DFT results

* CNNaO (R3m), -1.2% biaxial strain in the (0001) plane: LDA volume 13 Å³ per atom; vs experimental value: unstrained CNNaO (R3m): volume 13.93 Å³/atom (diffraction)
* O₉Sr₃Ti₂Zr (Cmmm), at 6 GPa: vdW-DF3-opt1 electron effective mass 0.59 electron masses